First-principles data

Within PBEsol, HgCdMgTe3 (Imm2) is found to have a bulk modulus of 40 GPa.
Within r2SCAN, SnCd2SeS3 (Cm) is found to have a density of 4.458 g/cm³, a mean distance to the nearest neighbour of 2.466 Å, a lattice constant a of 8.389 Å, a lattice constant b of 8.496 Å, a lattice constant c of 6.807 Å and a β of the conventional cell of 127.2 °.
In experiments on unstrained BaSiF6 (R-3m), the volume is 13.08 Å³/atom (diffraction). BaSiF6 (R-3m) (+2% uniaxial strain along [0001]) was studied in HISS, where its volume equals 13 Å³ per atom.
Within PBEsol, Lu2ZrN3 (P-3m1) is found to have a volume of 12 Å³ per atom.
Within EV93, AlBN2 (P3m1) (-0.5% biaxial strain in the (0001) plane) is found to have a theoretical band gap of 4.6 eV.
Within PBEsol, Al6PAs5 (C222) (+0.75% biaxial strain in the (001) plane) is found to have a volume of 23 Å³ per atom.
Ti2NiB2 (P4/mbm) was studied in PBEsol, where its formation energy equals -0.8 eV per atom.
Within TM, GaAlZr4 (I422) (remark: doubtful: it includes the strain energy of another functional's geometry) is found to have a formation energy of -0.4 eV per atom.
Within PET-OMAD-S (machine-learned potential), BaSnZnSb2 (Cmc21) is found to have a volume of 30 Å³ per atom.
Within r2SCAN, Zn3CdTe4 (R3m) (+1.5% uniaxial strain along [11-20]) is found to have a theoretical band gap of 1.3 eV.
NbTi3CN3 (P4/mmm) was studied in r²SCAN+SOC, where its volume equals 10 Å³ per atom.
Within HSE06, ZnCuTi4 (P4/mmm) is found to have a lowest optical phonon at the zone centre (negative if imaginary) of 121.0 cm⁻¹.
GaMoZrHf (P4mm) was studied in PBEsol, where its resistivity times mean free path, ρλ (mean over directions) equals 13.14 10⁻¹⁶ Ω m², its resistivity times mean free path, ρλ (in the basal plane) equals 11.18 10⁻¹⁶ Ω m², its resistivity times mean free path, ρλ (along c) equals 20.21 10⁻¹⁶ Ω m², its Poisson's ratio (Hill average) equals 0.325, its longitudinal speed of sound in a polycrystal equals 4.644 km/s and its transverse speed of sound in a polycrystal equals 2.366 km/s.
Within LDA, Ni3Sr2P4 (P-4m2) is found to have a density of states within about 0.2 eV of the Fermi level of 0.470 states/eV per atom.
As measured, unstrained RuV (CsCl type, Pm-3m) has a band gap of 0 eV (a metal, no gap). CsCl-type RuV (+3% biaxial strain in the (110) plane, other dimensions held) was studied in GW (G0W0 from PBE), where its theoretical band gap equals 0.0 eV.
Within r2SCAN, Pt4Zr3Sb4 (I-42m) is found to have a lowest optical phonon at the zone centre (negative if imaginary) of 92.02 cm⁻¹, a mean lattice thermal conductivity at 300 K of 7.973 W/(m K), a lattice thermal conductivity across the c axis at 300 K of 8.170 W/(m K), a lattice thermal conductivity along the c axis at 300 K of 7.578 W/(m K) and a mean lattice thermal conductivity at 300 K with a single isotope of each element of 8.052 W/(m K).